Calculated properties

MoWSi4 (space group Cmmm), (100) surface, 6.8 Å film by DFT-r2SCAN → work function 4.24 eV
tetragonal ferrous selenide (space group P4/nmm), two-dimensional structure, thickness 1 layer by DFT (LDA) (remark: doubtful) → work function 4.18 eV [measured: FeSe (P4/nmm): work function 5.05 eV (on the (001) face, by laser photoemission, on a cleaved crystal)]
Cs (space group P63/mmc), (0001) surface, 13.2 Å film by DFT-PBEsol → work function 2.13 eV [measured: Cs (A2 (bcc), Im-3m): work function 1.87 eV (thermionic)]
B1 lutetium monosulfide (001), 8.0-Å-thick slab by DFT-PBE → work function 2.31 eV
monoclinic NiCu4 (100) (space group C2/m), 10.7-Å-thick slab by PW91 → work function 4.51 eV
Hf2ZrS3Se3, neutral S-site vacancy (next to 1 Hf and 2 Zr) in a sheet, supercell size: 27 atoms by WC (remark: doubtful) → work function 4.91 eV
Co3Ga (space group P63/mmc), (0001) surface, 6.1 Å film by WC → work function 4.75 eV
orthorhombic HfTa2C3 (001) (space group Immm), 19.2-Å-thick slab by DFT-PBEsol → work function 4.31 eV
tetragonal W2Ga5 (100) (space group P4/mbm), 4.5-Å-thick slab by DFT-PBEsol → work function 4.39 eV
arsenopyrite-type RuSbTe (space group P21/c), (001) surface, 12.1 Å film by DFT (LDA) → work function 4.94 eV
tetragonal TiNbO4 (100) (space group P-421m), 4.7-Å-thick slab by DFT-PBE → work function 4.44 eV
orthorhombic PtSi (space group Pnma), (100) surface, 11.2 Å film by DFT (LDA) → work function 5.22 eV [measured: PtSi (Pnma): work function 5.4 eV (300 K)]
tetragonal Ga5P2As2Sb (100) (space group I-4m2), 6.0-Å-thick slab by DFT-PBEsol → work function 4.72 eV
tetragonal tungsten digermanide (001) (space group I4/mmm), 4.1-Å-thick slab by DFT-r2SCAN → work function 4.59 eV
trigonal strontium disilicide (11-20) (space group P-3m1), 9.9-Å-thick slab by vdW-DF-cx → work function 3.27 eV
NiAs, (10-10) film, about 9 Å thick by DFT (LDA) → work function 5.11 eV